Compound; Symmetry; Case; Method; Remark; Result; experiment
TiMoC; No. 160; -; RPBE; -; "density of states within about 0.2 eV of the Fermi level 0.743 states/eV per atom; mean Fermi velocity 2.526 10⁵ m/s"; -
α-Sn; Fd-3m; at 4 GPa; PBE; -; density of states within about 0.2 eV of the Fermi level 0.043 states/eV per atom; -
LaCu2; No. 191; under 5 GPa; PBEsol; -; "density of states within about 0.2 eV of the Fermi level 0.601 states/eV per atom; mean Fermi velocity 5.355 10⁵ m/s; Drude plasma energy (mean over directions) 5.372 eV; Drude plasma energy (in the basal plane) 5.754 eV; Drude plasma energy (along c) 4.512 eV; resistivity times mean free path, ρλ (mean over directions) 10.58 10⁻¹⁶ Ω m²"; -
D022 VAl3; -; [110] axis strained uniaxially by -0.8%; r2SCAN; doubtful; density of states within about 0.2 eV of the Fermi level 0.156 states/eV per atom; -
H-phase Ti2CS; -; -; PW91+SOC; -; density of states within about 0.2 eV of the Fermi level 0.252 states/eV per atom; -
B11 TiAg; -; -; r2SCAN; -; "density of states within about 0.2 eV of the Fermi level 0.401 states/eV per atom; mean Fermi velocity 4.536 10⁵ m/s"; -
Zr2TaC2N; No. 164; -; LDA; -; density of states within about 0.2 eV of the Fermi level 0.277 states/eV per atom; -
Ca3GeAs; Pm-3m; -; PW91; -; "density of states within about 0.2 eV of the Fermi level 0.929 states/eV per atom; shear modulus (Hill average) 19.31 GPa; Young's modulus (Hill average) 48.51 GPa; elastic constant C11 80.14 GPa; elastic constant C12 9.69 GPa; elastic constant C44 12.60 GPa"; -
IrRu5; P-6m2; -; PBE; -; density of states within about 0.2 eV of the Fermi level 0.859 states/eV per atom; -
MoSiC2; No. 186; at the lattice parameters of ZrSiC2; r2SCAN; doubtful; density of states within about 0.2 eV of the Fermi level 0.380 states/eV per atom; -
CrB-type NbB; No. 63; +1.12% shear, axes [010] and [001]; r2SCAN; -; "density of states within about 0.2 eV of the Fermi level 0.227 states/eV per atom; mean Fermi velocity 6.088 10⁵ m/s; Drude plasma energy (mean over directions) 4.896 eV; resistivity times mean free path, ρλ (mean over directions) 14.25 10⁻¹⁶ Ω m²; energy relative to the unstrained cell 0.876 meV/atom; shear stress 2.209 GPa"; -
AgAl3; Cmmm; on the lattice of CuAl3; PBEsol; -; density of states within about 0.2 eV of the Fermi level 0.343 states/eV per atom; -
rocksalt TaC; -; -; PBE; -; "density of states within about 0.2 eV of the Fermi level 0.315 states/eV per atom; mean Fermi velocity 9.647 10⁵ m/s"; -
Ag2CuAl; I-4m2; -; PBEsol; -; "density of states within about 0.2 eV of the Fermi level 0.299 states/eV per atom; elastic constant C11 134.5 GPa; elastic constant C12 144.1 GPa; elastic constant C13 107.2 GPa; elastic constant C33 170.6 GPa; elastic constant C44 56.46 GPa"; -
Pt; -; +3% biaxial strain parallel to (001); PBEsol; -; "density of states within about 0.2 eV of the Fermi level 1.753 states/eV per atom; mean Fermi velocity 4.235 10⁵ m/s; Drude plasma energy (mean over directions) 8.814 eV; Drude plasma energy (in the basal plane) 8.769 eV; Drude plasma energy (along c) 8.902 eV; resistivity times mean free path, ρλ (mean over directions) 3.590 10⁻¹⁶ Ω m²"; unstrained Pt (Fm-3m): plasma energy 5.1 eV, plasma energy 5.15 eV (Drude fit by eye to infrared optical constants)
beta-LiAl; No. 227; under 5 GPa; LDA; -; "density of states within about 0.2 eV of the Fermi level 0.158 states/eV per atom; mean Fermi velocity 5.293 10⁵ m/s"; -